Calculated properties

Crystal, Space group, Case, expt., Theory, Result
tetragonal Fe₂TeS₆, P4₂/mnm, at 10 GPa, -, HSEsol, calculated Eg 0.00 eV
tetragonal magnesium scandium selenide (MgSc₂Se₄), P4̄2m, -, "MgSc2Se4 (Fd-3m): band gap = 2.3 eV (powder, optical absorption)", TPSSh, calculated minimum vertical band gap 3.029 eV